DFT results

* Li₆S₁₁Zr₄ (C2/m, no. 12): DFT-r2SCAN ε_∞ 7.20, lowest Γ-point optical vibrational wavenumber 51 1/cm, wavenumber of the highest vibrational mode at the Brillouin zone center with TO–LO splitting 431 1/cm, mean polar phonon frequency 97 1/cm
* CNSTl (Pbcm, no. 57): DFT-r2SCAN ε_∞ 4.67
* Bi₂S₂Se (P3m1, no. 156): DFT-r2SCAN ε_∞ 11.11, lowest Γ-point optical vibrational wavenumber 38 1/cm, wavenumber of the highest vibrational mode at the Brillouin zone center with TO–LO splitting 255 1/cm, mean polar phonon frequency 89 1/cm
* GaPO4 (C2221): DFT-r2SCAN ε_∞ 2.46, lowest Γ-point optical vibrational wavenumber 65 1/cm, wavenumber of the highest vibrational mode at the Brillouin zone center with TO–LO splitting 1209 1/cm [experiment: GaPO4 (P3121): electronic permittivity 2.57 (optical)]
* Li2Be(CN2)2 (Ccce): DFT-HSE06 ε_∞ 2.89, lowest Γ-point optical vibrational wavenumber 117 1/cm, wavenumber of the highest vibrational mode at the Brillouin zone center with TO–LO splitting 2312 1/cm
* TlPbF3 (R3c): DFT-HSE06 ε_∞ 3.08, minimum optical vibrational frequency 40 1/cm, maximum phonon frequency ω_max 377 1/cm
* AlF₄Rb (P4/mbm, no. 127): DFT-r2SCAN ε_∞ 2.02, minimum optical vibrational frequency 48 1/cm, wavenumber of the highest vibrational mode at the Brillouin zone center with TO–LO splitting 778 1/cm, polar coupling factor 1/ε(∞) − 1/ε(0) 0.336
* Y3Sc2Ga3O12 (Ia-3d): DFT-r2SCAN ε_∞ 3.90, lowest Γ-point optical vibrational wavenumber 100 1/cm, wavenumber of the highest vibrational mode at the Brillouin zone center with TO–LO splitting 739 1/cm, mean polar phonon frequency 222 1/cm
* Na₂Pb₂Te₃ (R-3m, no. 166): DFT-r2SCAN ε_∞ 10.53, lowest Γ-point optical vibrational wavenumber 24 1/cm, wavenumber of the highest vibrational mode at the Brillouin zone center with TO–LO splitting 182 1/cm, mean polar phonon frequency 24 1/cm
* orthorhombic Ca₂Si (Pnma, no. 62): DFT-r2SCAN ε_∞ 12.65, lowest Γ-point optical vibrational wavenumber 94 1/cm, wavenumber of the highest vibrational mode at the Brillouin zone center with TO–LO splitting 303 1/cm
* Na3SCl (P63mc): DFT-r2SCAN ε_∞ 2.63
* antifluorite Li₂O: DFT-r2SCAN ε_∞ 2.74, minimum optical vibrational frequency 459 1/cm, wavenumber of the highest vibrational mode at the Brillouin zone center with TO–LO splitting 734 1/cm, polar coupling factor 1/ε(∞) − 1/ε(0) 0.222 [experiment: electronic permittivity 2.68 (infrared reflectivity)]
* CdZn2PBr3 (Pm): DFT-r2SCAN ε_∞ 4.61
* CsF₆LuNa₂ (P2₁, no. 4): DFT-r2SCAN ε_∞ 2.03, lowest Γ-point optical vibrational wavenumber 42 1/cm, wavenumber of the highest vibrational mode at the Brillouin zone center with TO–LO splitting 489 1/cm
* Al₂P₄SiZn (Pmc2₁, no. 26): DFT-r2SCAN ε_∞ 8.38
* As₂PtRb₂ (Cmcm, no. 63): DFT-r2SCAN ε_∞ 7.40
* C₂Na₂O₆Sr (R-3, no. 148): DFT-r2SCAN ε_∞ 2.38, minimum optical vibrational frequency 87 1/cm, wavenumber of the highest vibrational mode at the Brillouin zone center with TO–LO splitting 1545 1/cm, polar coupling factor 1/ε(∞) − 1/ε(0) 0.277
* CaO₄S (Cmcm, no. 63): DFT-r2SCAN ε_∞ 2.45, lowest Γ-point optical vibrational wavenumber -51 1/cm, wavenumber of the highest vibrational mode at the Brillouin zone center with TO–LO splitting 1250 1/cm [experiment: electronic permittivity 2.5 (anhydrite, polycrystal, at optical frequencies)]
* AgF₄Na (I4/mcm, no. 140): DFT-r2SCAN ε_∞ 2.68, minimum optical vibrational frequency 63 1/cm, wavenumber of the highest vibrational mode at the Brillouin zone center with TO–LO splitting 620 1/cm, in-phase vibration frequency of Na and its periodic replicas 181 1/cm
* AsPRu (Pmn2₁, no. 31): DFT-r2SCAN ε_∞ 18.72, lowest Γ-point optical vibrational wavenumber 139 1/cm, wavenumber of the highest vibrational mode at the Brillouin zone center with TO–LO splitting 466 1/cm
* KNO₃ (Pmmn, no. 59): DFT-r2SCAN ε_∞ 2.32, lowest Γ-point optical vibrational wavenumber -18 1/cm, wavenumber of the highest vibrational mode at the Brillouin zone center with TO–LO splitting 1474 1/cm
* NbO₇Sm₃ (C222₁, no. 20): DFT-r2SCAN ε_∞ 4.49, lowest Γ-point optical vibrational wavenumber 73 1/cm, wavenumber of the highest vibrational mode at the Brillouin zone center with TO–LO splitting 833 1/cm, mean polar phonon frequency 141 1/cm
* AsNa₃S₃ (P2₁3, no. 198): DFT-r2SCAN ε_∞ 4.25
* Na₆S₄Zn (P6₃mc, no. 186): DFT-r2SCAN ε_∞ 3.62
* BrClIRb (Pnma, no. 62): DFT-r2SCAN ε_∞ 3.75
* N₂SrZr (R-3m, no. 166): DFT-r2SCAN ε_∞ 9.07, minimum optical vibrational frequency 83 1/cm, wavenumber of the highest vibrational mode at the Brillouin zone center with TO–LO splitting 598 1/cm, greatest of the three principal refractive indices 3.08, largest principal component of the Born dynamical charge on zirconium 6.51 e
* Br₃ITl₄ (Im-3m, no. 229): DFT-r2SCAN ε_∞ 5.91
* BiF₆Y (Amm2, no. 38): DFT-r2SCAN ε_∞ 3.01, lowest Γ-point optical vibrational wavenumber 67 1/cm, wavenumber of the highest vibrational mode at the Brillouin zone center with TO–LO splitting 466 1/cm, mean polar phonon frequency 106 1/cm
* CaO₆SrZr₂ (P4₂mc, no. 105): DFT-PBEsol ε_∞ 4.66, lowest Γ-point optical vibrational wavenumber 48 1/cm, wavenumber of the highest vibrational mode at the Brillouin zone center with TO–LO splitting 770 1/cm, mean polar phonon frequency 114 1/cm
* Bi₂InKO₆ (R3, no. 146): DFT-r2SCAN ε_∞ 5.64, lowest Γ-point optical vibrational wavenumber 109 1/cm, wavenumber of the highest vibrational mode at the Brillouin zone center with TO–LO splitting 652 1/cm, mean polar phonon frequency 179 1/cm
* BLaO₃ (R3m, no. 160): DFT-r2SCAN ε_∞ 3.75, lowest Γ-point optical vibrational wavenumber 114 1/cm, wavenumber of the highest vibrational mode at the Brillouin zone center with TO–LO splitting 1391 1/cm
* A-type O₃Y₂: DFT-r2SCAN ε_∞ 4.11, lowest Γ-point optical vibrational wavenumber 141 1/cm, wavenumber of the highest vibrational mode at the Brillouin zone center with TO–LO splitting 649 1/cm [experiment: O3Y2 (Ia-3): electronic permittivity 3.64]